Zn2CaN2 [P-3m1] / RS-DDH / computed bandgap: 1.62 eV; vs measured: band gap = 1.8 eV (trigonal P-3m1, powder, 300 K, diffuse reflectance)
Sn4PbSeTe4 [I4/mmm] / PET-MAD-S 1.6 (machine-learned potential) / average volume per atom: 32.0 Å³ per atom
ScNaTe2 [P-421m] / LDA / computed smallest direct gap: 0.592 eV
Al4CSO3 [Cmc21] / PBEsol / electron band mass: 0.33 m₀
Al2RhTi [I4/mmm], at 4.5 GPa / LDA / magnetization M: 0.32 μB per atom
LaRuGe [P63/mmc] / PBEsol / E_form: -0.54 eV/atom
In2Mg2CaN4 [Cm] / GW (G0W0@r2SCAN) / computed bandgap: 1.57 eV
Sc4Au3In [R-3m], at 3 GPa / MACE-MPA-0 (machine-learned potential) / wavenumber of the lowest-lying optical phonon at the Brillouin zone centre (negative if imaginary): 24.27 cm-1